First-principles data

According to PBEsol, a neutral Ag-on-In antisite in double perovskite Cs2AgInBr6 (Fm-3m) (40-atom cell, from the pure elements) (remark: doubtful) has a defect formation enthalpy ΔH<sub>f</sub> of 2.3 eV.

According to PBE, the (010) surface of MoGeSi (P2<sub>1</sub>/m, No. 11) (5.1 Å thick) has an average distance from each atom to its closest neighbor of 2.517 Å, a height difference between the highest and lowest nuclei in the film of 3.887 Å and a separation of the closest pair of atoms of 2.438 Å.

According to PBEsol, TiMo<sub>3</sub>N<sub>2</sub> (Imm2, No. 44) has a formation energy from the elements of -0.8 eV atom⁻¹.

At the PET-OMAD-S+D3(BJ) (machine-learned potential) level, In<sub>5</sub>GaSe<sub>6</sub> (Cm, No. 8) shows a VRH shear modulus G of 18.62 GPa, a modulus of elasticity (Hill average) of 47.48 GPa and a ν<sub>H</sub> of 0.275.

At the SCAN level, the (001) surface of FePtSi<sub>2</sub> (P2<sub>1</sub>, No. 4) (4.7 Å thick) (remark: doubtful) shows an EA of 5.1 eV.

According to r²SCAN, the (100) surface of Hf4ZrC5 (C2/m) (9.4 Å film) (remark: doubtful: it includes the strain energy of another functional's geometry) has a surface energy σ of 4.3 J/m².

According to rev-vdW-DF2, Cl substituting for S in WMoS2Te2 (P-6m2) (1 in 8) (remark: doubtful) has a total magnetic moment per cell of 0.115 μ_B and a maximum local spin moment of 0.038 μ_B.

According to PBEsol, Sc substituting for Zr in a sheet of ZrSe2 (1 in 12) has a substitution energy E<sub>sub</sub> of 0.6 eV.

At the PBEsol level, the Vac<sub>O</sub><sup>0</sup> defect in LiNiOS (P3m1, No. 156) (36-atom host supercell, chemical potentials taken from the elemental phases) shows a defect formation enthalpy ΔH<sub>f</sub> of 2.2 eV.

At the PBEsol level, CuZr (R-3m) shows a volume per atom of 17 Å3/atom.

At the r2SCAN+D3(BJ) level, a two-dimensional structure of gallium monosulfide (P-6m2, No. 187) (2L) shows a valence band maximum below the vacuum level of 6.1 eV. Experiment gives GaS (P63/mmc) an ionisation energy of 6.5 eV.

According to PBEsol, the (100) surface of WTa (Cmmm, No. 65) (12.8 Å thick) has a surface energy σ of 3.8 J/m².

At the r²SCAN level, the Cd<sub>In</sub> defect (site 3 of 4) in In<sub>4</sub>GaAlSb<sub>6</sub> (Pm, No. 6) (1 of 8 replaced) shows an a of 7.866 Å, a cell parameter along the b axis of 4.518 Å, a lattice constant c of 11.13 Å, an average of the 4 shortest interatomic distances from the doping site of 2.795 Å and a ΔV<sub>atom</sub>/V<sub>atom</sub> of -0.428 %.

At the PET-OMat-S (machine-learned potential) level, a two-dimensional structure of ZrPtSe<sub>4</sub> (P2/m, No. 10) (thickness 1 layer) (remark: doubtful: it includes the strain energy of another functional's geometry) shows a formation energy from the elements of -0.8 eV atom⁻¹.

At the AM05+U level, Sr<sub>2</sub>MnSnO<sub>6</sub> (P-3m1, No. 164) shows a volume per atom of 14 Å3/atom.

At the HSE06@PBE level, the (110) surface of Rb<sub>2</sub>BrI (P4/mmm, No. 123) (10.6 Å thick) shows a computed band gap of 5.0 eV.

At the r2SCAN+D3(BJ) level, a two-dimensional structure of Sn<sub>2</sub>S<sub>3</sub>Se (P2<sub>1</sub>/m, No. 11) (2L) shows a valence band maximum below the vacuum level of 6.5 eV.

According to PBE, the (11-20) surface of TiNbAlC (P-3m1) (7.7 Å film) (remark: doubtful: it includes the strain energy of another functional's geometry) has a surface energy σ of 2.6 J/m².

According to PBE+D3(BJ), a slab cut parallel to the (111) plane of sodium monosulfide (thickness ~11 Å, Li replacing the outermost Na atoms) has an EA of 2.4 eV.

At the MACE-MPA-0 (machine-learned potential) level, magnesium monoxide (Fm-3m, No. 225) shows a volume per atom of 10 Å3/atom. Experimentally, it has a volume of 9.34 Å³/atom (296 K, diffraction).

According to PBE0, Ga3Al2As4Sb (Imm2) has a computed E<sub>g</sub>^dir of 1.786 eV.

At the PBE level, SrLaI<sub>4</sub> (C2/c, No. 15) (remark: doubtful) shows a DOS within ~0.4 eV of E<sub>F</sub> of 0.321 states/eV per atom.

At the PBE+D3(BJ) level, a two-dimensional structure of orthorhombic tungsten(IV) telluride (2L) shows an average distance from each atom to its closest neighbor of 2.742 Å, a vertical height h between the lowest and highest atoms of 10.99 Å and an average layer-to-layer distance of 6.822 Å.

At the PBEsol level, the (001) surface of GeSi<sub>3</sub> (Cmcm, No. 63) (H-terminated 5.9 Å slab) shows a valence band maximum below the vacuum level of 4.8 eV.